Experimentally, ZnAs2 (P21/c) has a band gap of 1.05 eV (monoclinic, exciton optical spectroscopy). At the HSE06 hybrid DFT level, monoclinic ZnAs2 shows a calculated VBM–CBM gap of 0.95 eV.
According to r2SCAN+rVV10, InAsTe3 [R3m] has a calculated VBM–CBM gap of 0.21 eV.
At the HSE06 hybrid DFT level, zircon-type ErVO4 (remark: 4f levels left out) shows a calculated VBM–CBM gap of 4.48 eV.
At the HSE06 hybrid DFT level, Ca2GeSiN4 [I-42m] shows a calculated VBM–CBM gap of 2.09 eV.
According to r2SCAN+rVV10, TlCu2Te2 [I4/mmm] has a calculated VBM–CBM gap of 0.00 eV.
Experiment gives TlS (I4/mcm) a band gap of 0.9 eV. At the HSE06 hybrid DFT level, tetragonal TlS [I4/mcm] shows a calculated VBM–CBM gap of 1.07 eV.
According to HSE06 hybrid DFT, LaBO3 [Pnma] has a calculated VBM–CBM gap of 6.68 eV.
According to r2SCAN meta-GGA, La2Ni2Zn [Immm] has a calculated VBM–CBM gap of 0.00 eV.
At the HSE06 hybrid DFT level, MgZnS2 [Pna21] shows a calculated VBM–CBM gap of 3.96 eV.
In experiments on SnSe2 (P-3m1), the band gap is 1.05 eV (approximate value). At the HSE06+D3 level, 1T-SnSe2 [P-3m1] shows a calculated VBM–CBM gap of 1.11 eV.
According to HSE06 hybrid DFT, Cs3Ta(O2)4 [I-42m] has a calculated VBM–CBM gap of 5.31 eV.
According to HSE06 hybrid DFT, Tl2CdSnTe4 [I-42m] has a calculated VBM–CBM gap of 1.00 eV.
According to HSE06 hybrid DFT, BiGa2S4 [P4/nnc] has a calculated VBM–CBM gap of 3.30 eV.
At the HSE06 hybrid DFT level, KAg2NbSe4 [Ama2] shows a calculated VBM–CBM gap of 2.14 eV.
At the HSE06 hybrid DFT level, Lu2Hf2O7 [C2/m] shows a calculated VBM–CBM gap of 5.76 eV.
According to DD-r2SCANH with spin-orbit coupling, La6MoO12 [R-3] has a calculated VBM–CBM gap of 4.35 eV.
At the DD-r2SCANH with spin-orbit coupling level, MgZnSe2 [Pmn21] shows a calculated VBM–CBM gap of 3.42 eV.
At the r2SCAN meta-GGA level, Sc2Zr5O13 [R3] shows a calculated VBM–CBM gap of 4.45 eV.
According to r2SCAN meta-GGA, Nd2Cu2Hg [P4/mbm] (remark: 4f levels left out) has a calculated VBM–CBM gap of 0.00 eV.
At the an optimally tuned hybrid with spin-orbit coupling level, 3R-CuAlO2 shows a calculated VBM–CBM gap of 3.97 eV.
At the HSE06 hybrid DFT level, Al2GeSe [I-42d] shows a calculated VBM–CBM gap of 1.80 eV.
At the HSE06 hybrid DFT level, Sc2Ti2O7 [C2/m] shows a calculated VBM–CBM gap of 5.45 eV.
According to HSE06 hybrid DFT, CuMgInTe3 [C2221] has a calculated VBM–CBM gap of 1.51 eV.
When PbCuAsS3 (Pmn21) is measured, the band gap is 1.33 eV (295 K). According to HSE06 hybrid DFT, PbCuAsS3 [Pmn21] has a calculated VBM–CBM gap of 1.68 eV.
According to r2SCAN meta-GGA, ScZr3N4 [R-3m] has a calculated VBM–CBM gap of 0.00 eV.
According to HSE06+D3, Cd(OH)Br [P63mc] has a calculated VBM–CBM gap of 2.93 eV.
According to HSE06 hybrid DFT, ScSb [P63/mmc] has a calculated VBM–CBM gap of 0.00 eV.
According to r2SCAN+rVV10, Ca4Ti3O10 [Pbca] has a calculated VBM–CBM gap of 2.86 eV.
According to r2SCAN meta-GGA, Ag2CuAsS4 [Pmn21] has a calculated VBM–CBM gap of 0.49 eV.
At the DD-r2SCANH with spin-orbit coupling level, Cu2ZrSe3 [C2/m] shows a calculated VBM–CBM gap of 0.94 eV.
At the HSE06 hybrid DFT level, Zn2SiTe4 [Pnma] shows a calculated VBM–CBM gap of 1.66 eV.
According to HSE06 hybrid DFT, CdZnGe2P4 [I-4] has a calculated VBM–CBM gap of 1.87 eV.